When a tetragonal AlIn4PAs4(100) slab in #119 (slab thickness = 6.3 Å) is calculated with PBEsol, the γ_surf is 0.7 J m⁻².
When a rhombohedral ZnRh4Sc3(10-10) slab in #166 (slab thickness = 6.4 Å) is calculated with HISS (remark: doubtful: it includes the strain energy of another functional's geometry), the γ_surf is 2.1 J m⁻².
We ran r²SCAN on Mg3Zn3Se4O2 in R32 and found that its calculated density is 4.369 g/cm3, its mean nearest-neighbour distance is 2.266 Å, its lattice parameter a is 7.251 Å, its c lattice constant is 15.45 Å, its mean separation ⟨d⟩ between oxygen and its 5 closest neighbors is 2.325 Å and its mean separation ⟨d⟩ between selenium and its 5 closest neighbors is 2.582 Å.
Experimentally, LaGe (Cmcm) has a volume of 26.46 Å³/atom (diffraction). We ran r²SCAN on monoclinic LaGe in #11 and found that its volume is 27 Å^3/atom.